Formula	Space group	Case	observed	Method	Result
BaLuP2O8	P-3m1	at 2 GPa	-	r2SCAN	unit-cell edge length a 5.320 Å; cell parameter along the c axis 7.454 Å; calculated density 4.564 g/cm3; mean nearest-neighbor separation 1.690 Å; distance from oxygen to the closest atom in its first coordination shell 1.528 Å; maximum distance from O to its first-shell neighbors 1.530 Å
HfNbCoSi<sub>2</sub>	C2/m, no. 12	-	-	r2SCAN	unit-cell edge length a 9.624 Å; unit-cell edge length b 3.817 Å; cell parameter along the c axis 9.189 Å; calculated density 8.729 g/cm3; mean nearest-neighbor separation 2.404 Å; cell angle beta (conventional cell) 119.4 °
K4OBr2	I4/mmm	+2% uniaxial strain along [110]	unstrained K4OBr2 (I4/mmm): a = 5.145, c = 16.527 Å (structure determination)	r2SCAN	unit-cell edge length a 5.176 Å; cell parameter along the c axis 16.48 Å; calculated density 2.499 g/cm3; mean nearest-neighbor separation 2.782 Å; distance from bromine to the closest atom in its first coordination shell 3.322 Å; maximum distance from Br to its first-shell neighbors 3.716 Å
KBiSTe	R3m, no. 160	33% unlike-species pairs, R3m ordering	-	HSE06	unit-cell edge length a 4.323 Å; cell parameter along the c axis 23.64 Å; calculated density 5.308 g/cm3; mean nearest-neighbor separation 3.023 Å
ZrMo<sub>2</sub>SiC<sub>4</sub>	P3m1, no. 156	-	-	r2SCAN	unit-cell edge length a 3.431 Å; cell parameter along the c axis 10.14 Å; calculated density 5.772 g/cm3; mean nearest-neighbor separation 1.985 Å
Mo<sub>4</sub>Rh<sub>8</sub>Co<sub>3</sub>Ni	Cm, no. 8	-	-	PBEsol	unit-cell edge length a 10.64 Å; unit-cell edge length b 8.457 Å; cell parameter along the c axis 5.359 Å; calculated density 11.48 g/cm3; mean nearest-neighbor separation 2.597 Å; cell angle beta (conventional cell) 120.1 °
SrY<sub>2</sub>S<sub>3</sub>	P-3m1, no. 164	33% unlike-species pairs, P-3m1 ordering	-	r2SCAN	unit-cell edge length a 4.007 Å; cell parameter along the c axis 9.890 Å; calculated density 4.368 g/cm3; mean nearest-neighbor separation 2.809 Å
Mn<sub>2</sub>AgAl<sub>3</sub>	P4/mmm, no. 123	-1.5% [001] uniaxial strain	-	PBEsol	unit-cell edge length a 2.790 Å; cell parameter along the c axis 10.53 Å; calculated density 6.050 g/cm3; mean nearest-neighbor separation 2.582 Å; distance from manganese to the closest atom in its first coordination shell 2.536 Å; maximum distance from Mn to its first-shell neighbors 2.790 Å